Calculated properties

vacancy-ordered double perovskite Cs2SnBr6 (Fm-3m) | vdW-DF2 | volume: 38.7 Å³ per atom
NaCl-type YbP | SCAN | lattice constant a: 5.578 Å [experiment: a = 5.554 Å (NaCl type)]
CsSmCdSe3 (Cmcm) | rev-vdW-DF2 | volume: 31.9 Å³ per atom [experiment: volume = 31.66 Å³/atom (153 K, diffraction)]
triclinic TlSbS2, on the r2SCAN+rVV10 structure | r2SCAN with spin-orbit coupling, by independent particles and with the shift to HSE06's gap, where absorption reaches 1 per μm | calculated optical gap: 2.02 eV [experiment: band gap = 1.42 eV (thermal gap, conductivity vs temperature)]
Cu2Sb (P4/nmm) | PBE | lattice constant a: 4.031 Å | lattice constant c: 6.161 Å [experiment: a = 3.99, c = 6.09 Å (Cu2Sb type)]
SrIn2As2 (P63/mmc) | r2SCAN0 | calculated least direct gap: 1.07 eV
Rh2Si (Pnma) | optB88-vdW | formation energy: -0.64 eV per atom
Tl2SnS3 (C2/m) | LAK | formation energy: -0.56 eV per atom
Cs2ZnGe3Te8 (P2_12_12_1) | SCAN | volume: 37.3 Å³ per atom [experiment: volume = 35.86 Å³/atom (293 K, diffraction)]
B2 ScAl (Pm-3m) | PBEsol | volume: 18.7 Å³ per atom
spinel Sn3N4 (Fd-3m) | PBE0 | isotropic shear modulus: 112 GPa | isotropic Young's modulus: 284 GPa | isotropic Poisson's ratio: 0.263 | elastic constant C11: 299 GPa | elastic constant C12: 149 GPa | elastic constant C13: 149 GPa [experiment: shear modulus = 64 GPa (γ, spinel, nanoindentation)]
cubic NaClO3 | optB86b-vdW | lattice constant a: 6.560 Å [experiment: a = 6.58 Å (G0_1 (NaClO3 type), diffraction)]
HgIn2S4 (Fd-3m) | PBE+D3 | lattice constant a: 10.920 Å [experiment: a = 10.812 Å (spinel)]
AlV4S8 (F-43m), on the r2SCAN structure | HISS | calculated band gap: 0.00 eV
AgNbO3 (Pbcm) | AM05 | volume: 12.1 Å³ per atom [experiment: volume = 12.15 Å³/atom (292 K, diffraction)]
antifluorite Mg2Si, on the r2SCAN structure | LC-ωPBE | calculated band gap: 4.17 eV [experiment: band gap = 0.77 eV (antifluorite, 0 K, indirect)]